Calculated properties

Task: estimate the PBE result for InGa2Al2P5 (indium gallium aluminum phosphide) (space group Cm) (in the unit cell of InGa2Al2As5).
Answer: directionally averaged hole effective mass (harmonic mean) 0.184 m₀

Task: estimate the PBE result for orthorhombic PdSi (remark: doubtful: it includes the strain energy of another functional's geometry).
Answer: heat of formation -0.52 eV atom⁻¹
When it is measured, the formation enthalpy is -54 kJ/mol.

Q: What does PBE+D3(BJ) give for W3MoSe8 (tungsten molybdenum selenide) (space group Imm2) ((010) in-plane biaxial strain of -0.8%)?
A: The theoretical VBM–CBM gap is 0.84 eV.

Q: What does PBEsol give for 39R-SiC (space group R3m) (+1.5% uniaxial strain along [0001])?
A: The directionally averaged hole effective mass (harmonic mean) is 0.715 m₀, the energy relative to the unstrained structure is 3.783 meV atom⁻¹ and the σ_uniaxial (tensile > 0) is 7.811 GPa.
Experimentally, unstrained SiC (4H, P63mc) has a hole mass of 1 m_e (300 K).

Task: estimate the PBE+D3(BJ) result for Al1 As1 B6 N6 (space group Fmm2).
Answer: density 2.764 g/cm^3, mean NN distance 1.495 Å, lattice parameter along the a axis 2.649 Å, b-axis lattice constant 6.747 Å, unit cell dimension c 33.73 Å and average nearest-neighbor distance at the 3-coordinate As site 1.908 Å

Q: What does PBEsol give for Hf2Ti3N5 (hafnium titanium nitride) (space group R-3m) ([0001] axis strained by +2%, remaining dimensions unchanged)?
A: The density of electronic states g(E) within roughly 0.2 eV on either side of the Fermi level is 0.395 states/eV per atom, the energy relative to the unstrained structure is 5.875 meV atom⁻¹ and the σ_uniaxial (tensile > 0) is 9.446 GPa.

Task: estimate the CHGNet 0.3.0 (machine-learned potential) result for AlAs (aluminum arsenide) ((001) in-plane biaxial strain of +0.5%) (remark: without LO-TO splitting).
Answer: maximum zone-center phonon frequency (no LO-TO splitting) 179 cm⁻¹
When unstrained AlAs (zinc blende, F-43m) is measured, the highest zone-centre phonon is 363 cm⁻¹ (Raman).

Q: What does PBE+D3(BJ) give for Se1 Te1 V1 (space group R3m)?
A: The density of electronic states g(E) within roughly 0.2 eV on either side of the Fermi level is 0.427 states/eV per atom, the mean magnitude of the group velocity on the Fermi surface is 2.316 10⁵ m/s, the near-E_F spin polarization is -36.44 % and the largest local magnetic moment (spin contribution) is 0.761 Bohr magnetons.